DFT results

BiNbO4 (Cmc21) by DD-r2SCANH with spin-orbit coupling → computed bandgap 4.27 eV; vs measured: BiNbO4 (phase not stated): band gap = 2.6 eV
Cu3MoO3 (I4/mmm, #139) by DFT-r2SCAN → computed bandgap 0.00 eV
Ag2CuAsO4 (P1) by DFT-HSE06 → computed bandgap 1.07 eV
Zn3TiO5 (Pc, #7) by DFT-r2SCAN → computed bandgap 1.87 eV
KC12(PF6) (P-1, #2) by DFT-HSE06 → computed bandgap 0.00 eV
Ca3LaGaSb4 (Pmmm) by DFT-r2SCAN → computed bandgap 0.00 eV
Fe3Al (Fm-3m, #225) by DFT-r2SCAN → computed bandgap 0.00 eV; vs measured: band gap = 0 eV (metallic, no gap)
LiGd4H3Cl8 (Pm, #6) by DFT-r2SCAN → computed bandgap 0.32 eV
2H ε-GaSe by DD-r2SCANH with spin-orbit coupling → computed bandgap 2.18 eV; vs measured: band gap = 1.99 eV (band-edge photoluminescence peak)
MnInO3 (P6_3cm, #185) by DFT-HSE06 → computed bandgap 2.49 eV
InMoO6 (P2_1/m, #11) by r2SCAN+rVV10 → computed bandgap 2.83 eV
LiMnMoO4F (Cc, #9) by DFT-HSE06 → computed bandgap 3.32 eV
ScAlZrSe5 (P3m1, #156) by r2SCAN+rVV10 → computed bandgap 0.67 eV
Mg2TiO4 (Cm, #8) by DFT-r2SCAN → computed bandgap 3.08 eV
La2ZnNiS6 (P2_1, #4) by r2SCAN+rVV10 → computed bandgap 0.82 eV
CuMgV2O6 (P-1, #2) by r2SCAN+U → computed bandgap 0.58 eV
columbite-type MgNb2O6 by DFT-r2SCAN → computed bandgap 4.11 eV; vs measured: optical gap = 4.2 eV (single crystal, 15 K, optical absorption edge)
LiCoBr2F (Amm2, #38) by r2SCAN+U → computed bandgap 2.12 eV
TiNb3O6 (R-3, #148) by HSE06 with spin-orbit coupling → computed bandgap 1.35 eV
CaBi2SiO6 (P21/c) by DFT-r2SCAN → computed bandgap 3.54 eV
ZnNi3S4 (P3m1) by r2SCAN+rVV10 → computed bandgap 0.00 eV
CuBS2 (C222) by DFT-HSE06 → computed bandgap 2.66 eV; vs measured: CuBS2 (I-42d): band gap = 3.61 eV (powder, UV-Vis diffuse reflectance)
LiScSn (F-43m, #216) by DFT-HSE06 → computed bandgap 0.00 eV
Cs5CBr4 (P-1, #2) by DFT-HSE06 → computed bandgap 3.52 eV
Cs2NiFeO4 (P-1) by DFT-HSE06 → computed bandgap 3.25 eV
Co3Ir (P6_3/mmc, #194) by DFT-r2SCAN → computed bandgap 0.00 eV
Sr3Nb2CS4 (P6_3/mmc, #194) by DFT-r2SCAN → computed bandgap 0.00 eV
YBe[BO3(OH)](OH) (P2_1, #4) by DFT-HSE06 → computed bandgap 6.70 eV
CuV3O8 (P-1, #2) by DFT-r2SCAN → computed bandgap 0.43 eV
hexagonal CdTe (P6_3mc, #186) by DD-r2SCANH with spin-orbit coupling → computed bandgap 1.77 eV; vs measured: CdTe (P63mc): band gap = 1.47 eV (film, UV-Vis absorption)
SrMg4O5 (Pmmn, #59) by DFT-r2SCAN → computed bandgap 3.79 eV
Ti2Zn3Si (Fmmm, #69) by DFT-PBEsol → computed bandgap 0.00 eV